DFT results

At the PBE+D3(BJ)-ATM level, rutile GeO2 shows a volume of 9.6 Å³ per atom. Measurements on it find a volume of 9.21 Å³/atom (diffraction).